Simulation summary

[MACE-MPA-0 (machine-learned potential)] tetragonal CrPt (space group P4/mmm, #123): mean atomic volume = 14.4 Å³/atom
[LAK] TaNbAs4 (space group P2/m), 1 + 1 superlattice: formation energy = -0.47 eV per atom
[PET-OMat-S (machine-learned potential)] hexagonal WC (space group P6̄m2, #187): mean atomic volume = 10.6 Å³/atom [experiment: volume = 10.32 Å³/atom (diffraction)]
[HSE06] orthorhombic Ba₂Au₂GaSn (space group Pmc2₁, #26), 1:1 superlattice: electronic DOS in a window of about ±0.4 eV centered on the Fermi energy = 0.483 states/eV per atom
[r2SCAN] rhombohedral ordered AlP₀.₅Sb₀.₅ (space group R3̄m, #166): reflectivity at 589 nm = 36.61 %, index of refraction at 589 nm = 3.063, extinction coefficient κ (λ = 589 nm) = 1.679, index of refraction at 193 nm = 0.890, extinction coefficient κ (λ = 193 nm) = 2.665
[r2SCAN] VCoIrSi3 (space group R3m), 2 + 2 superlattice: electronic DOS in a window of about ±0.4 eV centered on the Fermi energy = 0.388 states/eV per atom
[PET-MAD-S 1.6 (machine-learned potential)] rhombohedral BaCa₂Zn₂Cd₂ (space group R3̄m, #166): mean atomic volume = 30.3 Å³/atom
[r2SCAN] orthorhombic Pd₂NiPtSi₂ (space group Pmm2, #25), 3:3 superlattice: ρ_calc = 10.48 g cm⁻³, average nearest-neighbor distance = 2.317 Å, unit cell dimension a = 3.671 Å, lattice parameter b = 10.98 Å, unit cell dimension c = 6.164 Å, average distance from Ni to its 8 nearest neighbors = 2.432 Å
[r2SCAN] orthorhombic HfTaSi (space group Ima2, #46): formation energy = -0.68 eV per atom
[PET-OMAD-S (machine-learned potential)] trigonal KNaCu₂Se₂ (space group P3̄m1, #164): Hill shear modulus = 23.35 GPa, aggregate Young's modulus Y (VRH) = 58.87 GPa, second-order elastic constant C11 = 113.9 GPa, second-order elastic constant C12 = 45.92 GPa, second-order elastic constant C13 = 17.76 GPa, second-order elastic constant C33 = 40.01 GPa
[r2SCAN] tetragonal Y₃PAs₂ (space group I4/mmm, #139): mean atomic volume = 24.1 Å³/atom
[PBEsol] ScTiAu2 (space group Pmm2), 3 + 3 superlattice: ρ_calc = 11.48 g cm⁻³, average nearest-neighbor distance = 2.797 Å, unit cell dimension a = 3.123 Å, lattice parameter b = 13.89 Å, unit cell dimension c = 4.872 Å, average distance from Ti to its 12 nearest neighbors = 2.913 Å
[PET-MAD-S 1.6 (machine-learned potential)] orthorhombic AgAsSe (space group Pnma, #62): mean atomic volume = 25.7 Å³/atom
[PET-OMat-S (machine-learned potential)] tetragonal Mo₂RhCo (space group I4/mmm, #139): bulk modulus B_0 = 243 GPa
[PBEsol] orthorhombic RbKCu₂C₄ (space group Pmmm, #47), 2:2 superlattice: optical transition energy (median) = 4.060 eV
[r2SCAN] Mo4Fe (space group I4/m): electronic DOS in a window of about ±0.4 eV centered on the Fermi energy = 0.688 states/eV per atom, spin polarisation in the vicinity of the Fermi level = 18.73 %, largest local magnetic moment (spin contribution) = 2.666 μ_B